DFT results

BiRuO5 in P1 / HSE06 / theoretical min. direct gap: 1.26 eV / theoretical band gap including spin-orbit coupling: 1.04 eV
Al2Ba3N4 in Pnna / HSE06 / theoretical min. direct gap: 2.74 eV / theoretical band gap including spin-orbit coupling: 2.63 eV / mass density: 5.48 g cm⁻³ / formation energy ΔE_cp relative to the most competing phases: -28 meV atom⁻¹; vs experiment: density 5.457 g/cm³ (orthorhombic, single crystal, calculated from lattice parameters)
CuGa5Te8 in P-42m / r2SCAN / theoretical min. direct gap: 0.66 eV
B2BiO6Sc in R-3 / HSE06 / theoretical min. direct gap: 5.34 eV
SrBiO3 in P21/c / HSE06 / theoretical min. direct gap: 2.26 eV / theoretical band gap including spin-orbit coupling: 1.23 eV / mass density: 7.45 g cm⁻³ / formation energy ΔE_cp relative to the most competing phases: 11 meV atom⁻¹
AlGa2Te3 in C2/m / r²SCAN+rVV10 / theoretical min. direct gap: 1.60 eV
BaNb2O6 in C2221 / HSE06 / theoretical min. direct gap: 4.64 eV / theoretical band gap including spin-orbit coupling: 4.58 eV / mass density: 5.60 g cm⁻³ / formation energy ΔE_cp relative to the most competing phases: 9 meV atom⁻¹; vs experiment: band gap 3.84 eV (powder, diffuse reflectance), band gap 3.77 eV (powder, diffuse reflectance); BaNb2O6 (phase not stated): density 5.44 g/cm³
B2BaO6Pt in R-3 / HSE06 / theoretical min. direct gap: 4.13 eV
Li6O7Si2 in P-421m / HSE06 / theoretical min. direct gap: 6.94 eV
LaCuOTe in P4/nmm / HSE06 / theoretical min. direct gap: 2.17 eV; vs experiment: band gap 2.4 eV (powder, optical measurement)
Cu2SSe2Sn in Cmc21 / HSE06 / theoretical min. direct gap: 0.62 eV / theoretical band gap including spin-orbit coupling: 0.59 eV / mass density: 5.36 g cm⁻³ / formation energy ΔE_cp relative to the most competing phases: 19 meV atom⁻¹
Cs4BaV6O18 in R3c / r²SCAN+U / theoretical min. direct gap: 3.49 eV
Sr2Cu(OH)6 in P21/c / r²SCAN+U / theoretical min. direct gap: 2.00 eV / theoretical band gap including spin-orbit coupling: 1.97 eV
C2K2Pd in P-3m1 / HSE06 / theoretical min. direct gap: 2.31 eV / theoretical band gap including spin-orbit coupling: 2.21 eV / mass density: 2.86 g cm⁻³ / formation energy ΔE_cp relative to the most competing phases: -5 meV atom⁻¹; vs experiment: smallest direct gap 2.55 eV (powder, diffuse reflectance), optical gap 2.55 eV (at the absorption edge's inflection point, at an unstated temperature, by diffuse reflectance, on a powder)
NaZn2InTe4 in I-42m / HSE06 / theoretical min. direct gap: 1.84 eV / theoretical band gap including spin-orbit coupling: 1.54 eV / mass density: 4.86 g cm⁻³ / formation energy ΔE_cp relative to the most competing phases: 42 meV atom⁻¹
Mg3NiO4 in R-3m / HSE06 / theoretical min. direct gap: 5.41 eV / mass density: 4.40 g cm⁻³ / formation energy ΔE_cp relative to the most competing phases: 13 meV atom⁻¹
Cd4SeS3 in R3m / HSE06 / theoretical min. direct gap: 1.68 eV / mass density: 4.92 g cm⁻³ / formation energy ΔE_cp relative to the most competing phases: 8 meV atom⁻¹
Ag2MgS4Si in I-42m / HSE06 / theoretical min. direct gap: 2.76 eV
Bi4CaO9 in P2/c / HSE06 / theoretical min. direct gap: 2.58 eV / theoretical band gap including spin-orbit coupling: 2.38 eV / mass density: 8.20 g cm⁻³ / formation energy ΔE_cp relative to the most competing phases: 37 meV atom⁻¹
KAgZnTe2 in I-4m2 / HSE06 / theoretical min. direct gap: 1.58 eV / mass density: 5.19 g cm⁻³ / formation energy ΔE_cp relative to the most competing phases: 57 meV atom⁻¹
kesterite Cu2S4SnZn / HSE06 / theoretical min. direct gap: 1.43 eV / theoretical band gap including spin-orbit coupling: 1.43 eV / mass density: 4.51 g cm⁻³ / formation energy ΔE_cp relative to the most competing phases: -19 meV atom⁻¹; vs experiment: density 4.404 g/cm³ (single crystal)
HfNa3O12Si3Ta in Cc / HSE06 / theoretical min. direct gap: 5.77 eV / theoretical band gap including spin-orbit coupling: 5.66 eV / mass density: 4.38 g cm⁻³ / formation energy ΔE_cp relative to the most competing phases: 17 meV atom⁻¹
Ca2CuO8P2 in P-1 / r²SCAN+U+rVV10 / theoretical min. direct gap: 3.08 eV
columbite MgNb2O6 / HSE06 / theoretical min. direct gap: 5.20 eV; vs experiment: optical gap 4.2 eV (single crystal, 15 K, optical absorption edge)